First-principles data

[PBE+D3(BJ)] ReSSe in P63mc (remark: without LO-TO splitting): highest zone-center phonon = 362 cm⁻¹
[DFT-PBE] CuAlSb4O12 in P2/m: magnetic moment = 0.01 μB per atom
[DFT (r2SCAN)] ordered W0.5Mo0.5S2, ultrathin sheet, in-plane uniaxial ε = +1%, ⊥ shortest lattice translation: ionization energy = 5.96 eV
[SevenNet-l3i5 (machine-learned potential)] beta-gallia in C2/m: volume = 11.0 Å³ per atom; vs measured: volume = 10.44 Å³/atom (273 K, diffraction)
[DFT (r2SCAN)] fluorite-type CoSi2 in Fm-3m (remark: doubtful: it includes the strain energy of another functional's geometry): formation energy = -0.39 eV per atom; vs measured: formation enthalpy = -98.7 kJ/mol (powder, 298 K, Knudsen effusion mass spectrometry)
[DFT-PBE] hexagonal La2O3 in P-3m1: lowest optical phonon at the zone centre (negative if imaginary) = 98.66 cm⁻¹
[LAK] CoPtF4 in Cmmm (remark: doubtful: the run may have ended in a false, metastable or unconverged electronic or spin state): magnetic moment = 0.52 μB per atom
[DFT-PBEsol] Ti3V2CN4 in R3m, external pressure of 6 GPa: volume = 8.9 Å³ per atom
[DFT-PBE] VSi5C6 in P3m1: density of states within about 0.4 eV of the Fermi level = 0.172 states/eV per atom, spin polarisation near the Fermi level = 30.81 %, largest spin moment on one atom = 0.532 μB
[DFT (r2SCAN)] Na4FeO3 in Cc, +1% uniaxial strain along [001]: electron effective mass = 0.48 electron masses
[HSE06@PBE] Al4B4N7P in Pmm2: theoretical smallest direct gap = 2.698 eV
[DFT-PBE] Ge2Bi2Te5 in Cm, +0.8% (001) biaxial strain: energy relative to the unstrained cell = 0.885 meV/atom, mean in-plane stress, positive in tension = 0.599 GPa
[hybrid DFT (HSE06)] InCr3O4Cl4, ultrathin sheet, +1.5% in-plane biaxial strain (remark: doubtful): electron affinity = 4.00 eV
[DFT (r2SCAN)] h-zirconium ruthenium phosphide: density of states within about 0.2 eV of the Fermi level = 0.597 states/eV per atom
[AM05] Ge3Si13 in Cm, +2% uniaxial strain along [100], other dimensions held (remark: doubtful): electron effective mass = 0.31 electron masses
[HSEsol] Ga2Al2As3Bi in Pm, uniaxial strain ε = +1% along [100] (remark: doubtful: the step to a band edge, which was taken from another method's bands, may not hold here): theoretical band gap = 0.00 eV
[DFT (r2SCAN)] rock-salt TaC in Fm-3m, -2.4% biaxial strain in the (001) plane (remark: doubtful): energy relative to the unstrained cell = 34.27 meV/atom
[PET-OMat-S (machine-learned potential)] ordered PbSi0.5Ge1.5 in Cm: shear modulus (Hill average) = 23.38 GPa, Young's modulus (Hill average) = 59.91 GPa, Poisson's ratio (Hill average) = 0.281, longitudinal speed of sound in a polycrystal = 3.484 km/s, transverse speed of sound in a polycrystal = 1.923 km/s, elastic Debye temperature = 207.9 K
[DFT-PBE] PbGe2Si3N8 in Pm (remark: doubtful: it includes the strain energy of another functional's geometry): formation energy = -0.23 eV per atom
[DFT (r2SCAN)] Ta3Si5 in P4/mmm, external pressure of 15 GPa: density of states within about 0.2 eV of the Fermi level = 0.697 states/eV per atom
[DFT-PBE] PdFe2Pt4Ni5 in Pmm2: density of states within about 0.4 eV of the Fermi level = 1.009 states/eV per atom, spin polarisation near the Fermi level = -40.25 %, largest spin moment on one atom = 2.958 μB
[rev-vdW-DF2] Sn7CuO8 in Cm: theoretical band gap = 0.00 eV
[DFT (LDA)] ordered Sn0.75Si0.75Ge0.5C in P3m1, external pressure of 5 GPa: theoretical band gap = 0.00 eV
[PBE0] Ag2GaVTe4 in I-4: magnetic moment = 0.25 μB per atom